Task: estimate the PET-OMAD-S (machine-learned potential) result for Hf3Zr3As3P2N [Cm].
Answer: bulk modulus 141 GPa

Q: What does DFT-r2SCAN give for Ga₂AlBSb₄ [R3m]?
A: The energy of formation is 0.02 eV per atom.

Task: estimate the DFT-PBEsol result for K₂NbRuO₆ [Fm3̄m].
Answer: volume 12.0 Å³ per atom

Q: What does DSH give for Cs2NaLiTe2 [P-4m2]?
A: The calculated band gap is 3.81 eV.

Q: What does HSE06@PBE give for K2S [Fm-3m]?
A: The calculated smallest direct gap is 3.563 eV.

Q: What does DFT-PBEsol give for Bi2O2Se [I4/mmm]?
A: The volume is 18.2 Å³ per atom.
Experiment gives Bi2O2Se (I4/mmm) a volume of 18.49 Å³/atom (diffraction).

Task: estimate the DFT-PBEsol result for Ba3InO [Pm-3m].
Answer: bulk modulus 36 GPa

Q: What does SevenNet-0 (machine-learned potential) give for Cd₂Fe₃Si [R3̄m] (+0.8% equibiaxial strain in (0001))?
A: The volume is 14.7 Å³ per atom.